Calculated properties

* AgGaSeTe (I212121): DFT-LDA energy of formation -0.29 eV per atom
* Au2CuIn3Sn6 (No. 8): r²SCAN (remark: doubtful: it includes the strain energy of another functional's geometry) energy of formation 0.04 eV per atom
* BaWO3 (No. 221): r²SCAN density 9.228 g/cm³, mean distance to the nearest neighbour 2.193 Å, lattice constant a 4.050 Å, mean distance from the W site to its 6 nearest neighbours 2.025 Å
* NaGa4 (No. 139), -0.5% uniaxial strain along [001]: PET-OMat-S (machine-learned potential) lowest optical phonon at the zone centre (negative if imaginary) 48.69 cm⁻¹
* MnFe2Al (No. 139), +0.75% biaxial strain in the (100) plane: DFT-LDA largest spin moment on one atom 2.055 μB
* Mo3AlC2 MAX phase, +2.4% biaxial strain in the (0001) plane: r²SCAN strain normal to the (0001) plane -1.995 %
* Mn2Co2N (No. 65): r²SCAN net moment 1.64 μB per atom
* ZrSi2O6 (No. 21), +3% biaxial strain in the (010) plane: PET-MAD-S 1.6 (machine-learned potential) energy relative to the unstrained cell 12.61 meV/atom, mean in-plane stress, positive in tension 4.043 GPa
* LaLuO3 (No. 156), +0.75% uniaxial strain along [11-20]: GW (G₀W₀@PBE) (remark: doubtful: the k-points may have missed a band edge, or a crossing of bands) calculated smallest direct gap 5.411 eV [observed: LaLuO3 (Pnma): optical gap = 5.6 eV (at an unstated temperature, on a single crystal)]
* Sn2Si3C2Ge3 (No. 160), -1.2% biaxial strain in the (0001) plane: GGA-PBEsol volume 18.7 Å³ per atom
* BaSb2O6 (No. 162): GGA-PBE volume 16.3 Å³ per atom [observed: volume = 15.59 Å³/atom (294 K, diffraction)]
* YScGa4Al2N8 (No. 119): GGA-PBEsol (remark: doubtful: it includes the strain energy of another functional's geometry) energy of formation -1.13 eV per atom